Simulation summary

With DFT-r2SCAN, we obtain for Al4Cu3Ni (Pmmm) a density of states within about 0.4 eV of the Fermi level of 0.194 states/eV per atom.

Calculations on a (101)-oriented surface of CuAl2-type FeGe2 (9.4-Å-thick slab) with DFT-PBEsol (remark: not the ground state) yield a work function of 4.51 eV.

Calculations on a P atom occupying a Si lattice site (P_Si) (site 3 of 3) in GeSi3 (P-6m2) (dopant: P, 16.7%) with DFT-r2SCAN yield a lattice constant a of 3.909 Å, a lattice constant c of 12.45 Å, a mean distance from the doped site to its 4 nearest neighbours of 2.353 Å and a change in volume per atom of -0.488 %.

Calculations on Pb6S5Se (C2/m) with PET-OMat-S (machine-learned potential) yield an energy of formation of -0.55 eV/atom.

Calculations on an atomically thin sheet of PtSe2Te2Zr with DFT-r2SCAN yield a lattice constant a of 3.867 Å, a lattice constant b of 6.469 Å, a mean distance to the nearest neighbour of 2.620 Å, a height between the outermost atoms of 3.418 Å and a mean distance from Zr to its 8 nearest neighbours of 2.910 Å.

With PW91, we obtain for Fe6LiSi4 (R-3m) a density of states within about 0.4 eV of the Fermi level of 0.730 states/eV per atom, a spin polarisation near the Fermi level of -59.45 % and a largest spin moment on one atom of 1.526 μB.

Calculations on Ag3Co3Fe2 (P4mm) with PET-OMat-S (machine-learned potential) yield a bulk modulus of 121 GPa.

With PBE+D3(BJ), we obtain for a Si atom occupying an Al lattice site (Si_Al) in Al2B3GaN3P3 (P-62m) (1 out of 6) a calculated gap between filled and empty levels of 0.000 eV.

Calculations on C6MoNbTa4 (Cm) with DFT-r2SCAN yield an energy of formation of -0.59 eV/atom.

With DFT-r2SCAN, we obtain for a (110)-oriented surface of IrO2 (P4_2/mnm) (9.6-Å-thick slab) a work function of 6.00 eV.

With DFT-PBE, we obtain for WMoC2 (P-3m1) a density of states within about 0.4 eV of the Fermi level of 0.302 states/eV per atom.

Calculations on PdNiGe2 (Pmn21) with DFT-PBEsol yield a density of states within about 0.2 eV of the Fermi level of 0.308 states/eV per atom.

Calculations on P substituting for Se (site 2 of 2) in AlSe (P-6m2) (1 in 16) with DFT (LDA) (remark: doubtful) yield a net spin moment of the cell of 0.438 μB and a largest spin moment on one atom of 0.097 μB.

Calculations on the (100) surface of monoclinic AlNbO4 (C2/m) (5.8 Å film) with DFT-PBEsol yield a surface energy of 0.68 J/m2.

Calculations on the (110) surface of Ru2CoNi (Pmmm) (8.4 Å film) with DFT-PBE yield a work function of 5.10 eV.

Calculations on an atomically thin sheet of In2SSe (P3m1) (4L) with vdW-DF-C09 yield a mean electron mass of 0.16 m_e.

Calculations on a (001)-oriented surface of MgO6Ta2 (P4_2/mnm) (13.8-Å-thick slab) with HSE06@PBE yield a calculated band gap of 4.69 eV. In experiments on bulk MgO6Ta2 (P42/mnm), the band gap is 4.28 eV (absorption edge in optical transmission).

Calculations on the (110) surface of ZrNF (F-43m) (9.1 Å film) with DFT-PBE yield an electron affinity of 1.95 eV.

Calculations on a (010)-oriented surface of AgInSn (Cm) (8.5-Å-thick slab) with PET-OMat-S (machine-learned potential) yield a surface energy of 0.22 J/m2.

With DFT-PBEsol, we obtain for an atomically thin sheet of As5PSi6 a mean distance to the nearest neighbour of 2.341 Å, a height between the outermost atoms of 4.887 Å, a mean distance from P to its 3 nearest neighbours of 2.294 Å and a mean distance from As to its 3 nearest neighbours of 2.386 Å.

With DFT-PBE, we obtain for Bi2Sb2Se3Te3 (Cm) a mean electron mass of 0.15 m_e.

With SevenNet-0 (machine-learned potential), we obtain for Al5As3P2 (R3m) an energy of formation of -0.55 eV/atom.

With DFT (LDA), we obtain for Si substituting for N in CuAu-ordered AlGaN2 (P-4m2) (1 in 16) a substitution energy of 7.28 eV.

With HSE06+D3(BJ)-ATM, we obtain for a neutral Mg vacancy (V_Mg) in MgO2Zn (P3m1) (+2% biaxial strain in the (0001) plane, 36-atom supercell) a calculated widest gap near the Fermi level of 2.759 eV, a calculated gap between filled and empty levels of 0.297 eV, a net spin moment of the cell of 2 μB and a largest spin moment on one atom of 0.458 μB. As measured, Mg0.5Zn0.5O (alloy) has a band gap of 4.5 eV (film).